{"compound": "La₂Zr₂O₇", "space_group": "C2/m", "method": "DFT-r2SCAN", "energy of formation [eV/atom]": -3.65, "measured": "La2Zr2O7 (Fd-3m): formation enthalpy -4102 kJ/mol, or -3.865 eV/atom (powder, 298 K, high-temperature oxide melt drop solution calorimetry)"}
{"compound": "PbNd₃O₆", "space_group": "R3̄", "method": "DFT-r2SCAN", "lattice thermal conductivity along a at 300 K by the Boltzmann equation in r2SCAN [W/(m K)]": 4.09, "lattice thermal conductivity along b at 300 K by the Boltzmann equation in r2SCAN [W/(m K)]": 4.09, "lattice thermal conductivity along c at 300 K by the Boltzmann equation in r2SCAN [W/(m K)]": 4.33, "free path beyond which half of the heat is carried at 300 K by the Boltzmann equation in r2SCAN [nm]": 74.1, "mean lattice thermal conductivity with one isotope of each element at 300 K by the Boltzmann equation in r2SCAN [W/(m K)]": 4.19, "share of the heat-carrying phonons' scattering that is by four-phonon collisions at 300 K by the Boltzmann equation in r2SCAN [%]": 7.6}
{"compound": "SnSi₃O₈", "space_group": "P3₂21", "method": "DFT-HSE06", "volume [Å³/atom]": 14.3}
{"compound": "Bi₂MgSnO₆", "space_group": "R3", "method": "DFT-HSE06", "calculated band gap [eV]": 4.25}
{"compound": "TcIr", "space_group": "P-6m2", "method": "DFT-r2SCAN", "bulk modulus [GPa]": 362}
{"compound": "Y₂NiGaGe₅", "space_group": "Amm2", "method": "r2SCAN with the coupling to phonons", "Sommerfeld coefficient γ in r2SCAN, with any correction for spin-orbit coupling [mJ/(mol K²)]": 12.08}
{"compound": "Cu₂HgIn₂S₅", "space_group": "C2", "method": "DFT-r2SCAN", "net moment [μB/atom]": 0.00}
{"compound": "AsIO5", "space_group": "C2/c", "system": "(11-1) surface", "method": "DFT-r2SCAN", "remark": "may be polar", "surface energy [J/m2]": 0.19}
{"compound": "Y₃PdO(130) slab", "space_group": "Cmcm", "method": "DFT-r2SCAN", "work function [eV]": 3.11}
{"compound": "KBa₂LaF₈", "space_group": "I4/mmm", "method": "DFT-HSE06", "calculated least direct gap [eV]": 8.88}
{"compound": "YPt₈As₂", "space_group": "C2/m", "method": "phonons alone in r2SCAN, at 300 K", "mean free path of electrons at 300 K in r2SCAN [nm]": 4.0}
{"compound": "LaNiGe2", "space_group": "Cmcm", "method": "anisotropic Eliashberg theory in r2SCAN", "superconducting temperature by anisotropic Eliashberg theory in r2SCAN [K]": 0.4}
{"compound": "Nb₂Ru₃Cd", "space_group": "P4/mmm", "method": "linear response in r2SCAN", "electron-phonon coupling λ in r2SCAN, with any correction for spin-orbit coupling": 0.18}
{"compound": "Nb₄VO₁₂", "space_group": "P1", "method": "r2SCAN+U", "lowest optical vibration at Γ [cm⁻¹]": 70}
{"compound": "cementite (Fe3C)", "space_group": "Pnma", "system": "(010) surface", "method": "DFT-r2SCAN", "surface energy [J/m2]": 2.14}
{"compound": "SiTeS", "space_group": "P21/c", "method": "DFT-r2SCAN", "volume [Å³/atom]": 31.3}